Calculated properties

compound & space group & case & functional & remark & result & experiment \\
\hline
vacancy-ordered double perovskite Cl$_6$Cs$_2$Ti & - & (001)-plane biaxial strain: +1.6% & r2SCAN & - & crystal density 3.136 g/cm3; mean nearest-neighbor separation 2.645 Å; minimum first-shell coordination distance d$_{min}$ of Cl 2.350 Å; longest Cl–X distance (X = first-shell neighbor) 2.360 Å; ε$_{zz}$ (z normal to the (001) plane) -1.580 % & unstrained Cl6Cs2Ti (Fm-3m): density = 3.28 g/cm³ (298 K) \\
tetragonal AlN$_2$Ru & P$\bar{4}$m2 & - & PBEsol & - & crystal density 6.006 g/cm3; mean nearest-neighbor separation 1.891 Å; lattice constant a 2.930 Å; cell length c 5.027 Å; ⟨d$_{NN}$⟩ (Ru site, 4-fold coordination) 2.016 Å & - \\
Li3Zn2 & R-3m & - & PBEsol & - & crystal density 3.449 g/cm3; mean nearest-neighbor separation 2.616 Å; lattice constant a 4.301 Å; cell length c 13.67 Å; ⟨d$_{NN}$⟩ (Zn site, 14-fold coordination) 2.833 Å & - \\
tetragonal AlAs$_3$In$_2$ & I$\bar{4}$m2 & - & PBEsol & - & crystal density 5.064 g/cm3; mean nearest-neighbor separation 2.553 Å; lattice constant a 4.209 Å; cell length c 17.82 Å; ⟨d$_{NN}$⟩ (As site, 4-fold coordination) 2.577 Å & - \\
rocksalt SY & Fm$\bar{3}$m & (001)-plane biaxial strain: +0.8% & PBEsol & - & crystal density 4.869 g/cm3; mean nearest-neighbor separation 2.725 Å; minimum first-shell coordination distance d$_{min}$ of S 2.725 Å; longest S–X distance (X = first-shell neighbor) 2.751 Å; ε$_{zz}$ (z normal to the (001) plane) -0.149 % & unstrained SY (cubic, Fm-3m): density = 4.95 g/cm³ (theoretical density) \\
antifluorite Na$_2$Te & - & - & PBEsol & - & crystal density 3.020 g/cm3; mean nearest-neighbor separation 3.141 Å; lattice constant a 7.255 Å; ⟨d$_{NN}$⟩ (Te site, 8-fold coordination) 3.141 Å & density = 2.9 g/cm³, a = 7.32 Å (CaF2 type) \\
tetragonal CaNi$_2$Si$_2$ & I4/mmm & - & PBEsol & - & crystal density 4.754 g/cm3; mean nearest-neighbor separation 2.438 Å; lattice constant a 3.948 Å; cell length c 9.577 Å; ⟨d$_{NN}$⟩ (Ca site, 16-fold coordination) 3.080 Å & a = 3.987, c = 9.672 Å (diffraction) \\
tetragonal AgMo & P4/nmm & - & PBEsol & - & crystal density 10.45 g/cm3; mean nearest-neighbor separation 2.668 Å; lattice constant a 3.249 Å; cell length c 6.136 Å; ⟨d$_{NN}$⟩ (Ag site, 8-fold coordination) 2.799 Å & - \\
WPt2 & Immm & - & PBEsol & - & crystal density 21.23 g/cm3; mean nearest-neighbor separation 2.718 Å; lattice constant a 2.759 Å; lattice parameter b 3.941 Å; cell length c 8.260 Å; ⟨d$_{NN}$⟩ (W site, 12-fold coordination) 2.762 Å & - \\
Heusler AlHfNi$_2$ & - & - & PBEsol & - & crystal density 9.851 g/cm3; mean nearest-neighbor separation 2.605 Å; lattice constant a 6.016 Å; ⟨d$_{NN}$⟩ (Al site, 8-fold coordination) 2.605 Å & a = 6.08 Å \\
C15 HfZn$_2$ & - & (001)-plane biaxial strain: +1.6% & PBEsol & - & crystal density 10.65 g/cm3; mean nearest-neighbor separation 2.700 Å; minimum first-shell coordination distance d$_{min}$ of Zn 2.562 Å; longest Zn–X distance (X = first-shell neighbor) 2.598 Å; ε$_{zz}$ (z normal to the (001) plane) -1.229 % & - \\
cubic Ag$_3$Al & Pm$\bar{3}$m & - & PBEsol & - & crystal density 8.981 g/cm3; mean nearest-neighbor separation 2.841 Å; lattice constant a 4.017 Å; average nearest-neighbor distance around Al (CN = 12) 2.841 Å; average nearest-neighbor distance around Ag (CN = 12) 2.841 Å & Ag3Al (Mn type (cP20), P4332): density = 8.7 g/cm³ \\
zincblende TeZn & - & (110)-plane biaxial strain: -1% & PBEsol & - & crystal density 5.811 g/cm3; mean nearest-neighbor separation 2.612 Å; minimum first-shell coordination distance d$_{min}$ of Te 2.612 Å; longest Te–X distance (X = first-shell neighbor) 2.621 Å & unstrained TeZn (zincblende, F-43m): density = 5.7 g/cm³ \\
rhombohedral C & R$\bar{3}$m & - & rev-vdW-DF2 & - & crystal density 2.223 g/cm3; mean nearest-neighbor separation 1.425 Å; lattice constant a 2.468 Å; cell length c 20.41 Å; shortest C nearest-neighbor distance 1.425 Å & C (phase not stated): density = 3.52 g/cm³ (denser of two forms listed) \\
hexagonal Si$_2$Sr & P6/mmm & - & r2SCAN & - & crystal density 3.505 g/cm3; mean nearest-neighbor separation 2.685 Å; lattice constant a 4.092 Å; cell length c 4.698 Å; ⟨d$_{NN}$⟩ (Si site, 3-fold coordination) 2.362 Å & Si2Sr (phase not stated): density = 3.35 g/cm³ (cubic) \\
tetragonal HgTe$_2$Zn & P$\bar{4}$m2 & - & PBEsol & - & crystal density 6.957 g/cm3; mean nearest-neighbor separation 2.687 Å; average nearest-neighbor distance around Zn (CN = 4) 2.647 Å; average nearest-neighbor distance around Hg (CN = 4) 2.804 Å & - \\
B2 PdCu & Pm-3m & +1.2% biaxial strain in the (001) plane & PBEsol & - & crystal density 10.81 g/cm3; mean nearest-neighbor separation 2.570 Å; minimum first-shell coordination distance d$_{min}$ of Cu 2.570 Å; longest Cu–X distance (X = first-shell neighbor) 2.570 Å; ε$_{zz}$ (z normal to the (001) plane) -1.913 % & - \\
orthorhombic Al$_2$Ca$_3$Si$_2$ & Immm & - & r2SCAN & - & crystal density 2.229 g/cm3; mean nearest-neighbor separation 2.780 Å; lattice constant a 4.084 Å; lattice parameter b 4.554 Å; cell length c 18.46 Å; average distance from the Ca site to its first coordination shell 3.253 Å & a = 4, b = 4.576, c = 18.24 Å (diffraction, on the paper's own axes) \\
α-Li$_3$Sb & - & - & r2SCAN & - & crystal density 3.006 g/cm3; mean nearest-neighbor separation 2.700 Å; lattice constant a 4.676 Å; cell length c 8.320 Å; ⟨d$_{NN}$⟩ (Sb site, 11-fold coordination) 2.894 Å & density = 2.98 g/cm³ (α, X-ray density), a = 4.7, c = 8.31 Å (Na3As type) \\
wurtzite ZnSe & P63mc & - & PBEsol & - & crystal density 5.369 g/cm3; mean nearest-neighbor separation 2.437 Å; lattice constant a 3.974 Å; cell length c 6.530 Å; ⟨d$_{NN}$⟩ (Se site, 4-fold coordination) 2.439 Å & density = 5.26 g/cm³ (wurtzite, 300 K), a = 4.01, c = 6.54 Å (wurtzite) \\
L12 MgAg3 & Pm-3m & -1.6% biaxial strain in the (001) plane & PBEsol & - & crystal density 8.577 g/cm3; mean nearest-neighbor separation 2.838 Å; minimum first-shell coordination distance d$_{min}$ of Ag 2.838 Å; longest Ag–X distance (X = first-shell neighbor) 2.898 Å; ε$_{zz}$ (z normal to the (001) plane) 2.535 % & - \\
cubic F$_2$Sr & Fm$\bar{3}$m & - & PBEsol & doubtful & crystal density 4.349 g/cm3 & density = 4.24 g/cm³ (theoretical full density) \\
cubic AuI & F$\bar{4}$3m & - & r2SCAN & - & crystal density 7.998 g/cm3 & AuI (P42/ncm): density = 8.25 g/cm³ (293 K, pycnometry) \\
body-centered cubic Na & - & relaxed from bcc & PBEsol & - & crystal density 1.076 g/cm3 & density = 970 kg/m³ (at STP) \\
orthorhombic Al$_3$N$_2$P & Cmc2$_1$ & - & PBEsol & - & crystal density 2.979 g/cm3; mean nearest-neighbor separation 1.981 Å; lattice constant a 10.15 Å; lattice parameter b 5.763 Å; cell length c 5.332 Å; average nearest-neighbor distance around N (CN = 4) 1.916 Å & - \\
orthorhombic LiNaS & Imm2 & - & PBEsol & - & crystal density 1.769 g/cm3; mean nearest-neighbor separation 2.663 Å; average nearest-neighbor distance around Li (CN = 4) 2.664 Å; average nearest-neighbor distance around Na (CN = 4) 2.664 Å & - \\
rocksalt ClNa & - & - & PBEsol & - & crystal density 2.216 g/cm3; mean nearest-neighbor separation 2.798 Å; lattice constant a 5.595 Å; ⟨d$_{NN}$⟩ (Na site, 6-fold coordination) 2.798 Å & density = 2.17 g/cm³ (rock salt), a = 5.64 Å (298 K) \\
hexagonal LaLiSi & P6$_3$/mmc & - & PBEsol & - & crystal density 4.298 g/cm3; mean nearest-neighbor separation 2.808 Å; lattice constant a 4.499 Å; cell length c 7.667 Å; ⟨d$_{NN}$⟩ (Li site, 3-fold coordination) 2.597 Å & - \\
rhombohedral KS$_2$Y & R$\bar{3}$m & - & PBEsol & - & crystal density 3.187 g/cm3; mean nearest-neighbor separation 2.841 Å; lattice constant a 3.994 Å; cell length c 21.73 Å; ⟨d$_{NN}$⟩ (Y site, 6-fold coordination) 2.738 Å & a = 4.022, c = 21.856 Å (NaFeO2 type) \\
purple gold (Al$_2$Au) & - & (110)-plane biaxial strain: +1.6% & PBEsol & - & crystal density 7.589 g/cm3; mean nearest-neighbor separation 2.605 Å; minimum first-shell coordination distance d$_{min}$ of Au 2.605 Å; longest Au–X distance (X = first-shell neighbor) 2.621 Å; ε$_{zz}$ (z normal to the (110) plane) -1.655 % & unstrained Al2Au (C1, Fm-3m): density = 7.5 g/cm³ \\
trigonal Ag$_2$H & P$\bar{3}$m1 & - & PBEsol & - & crystal density 9.969 g/cm3; mean nearest-neighbor separation 2.116 Å; lattice constant a 2.921 Å; cell length c 4.887 Å; ⟨d$_{NN}$⟩ (H site, 6-fold coordination) 2.116 Å & - \\
rhombohedral AgF$_2$H & R$\bar{3}$m & - & PBEsol & - & crystal density 4.412 g/cm3; mean nearest-neighbor separation 1.470 Å; lattice constant a 3.692 Å; ⟨d$_{NN}$⟩ (Ag site, 6-fold coordination) 2.444 Å & - \\